Calculated properties

PBE run on Ti3MoC4 (I4/mmm) finished: cell volume per atom = 10.2 Å³/atom
r²SCAN+rVV10 run on cristobalite-type BPO4 (I-4) finished: cell volume per atom = 10.3 Å³/atom; vs experiment: volume = 10.38 Å³/atom (diffraction)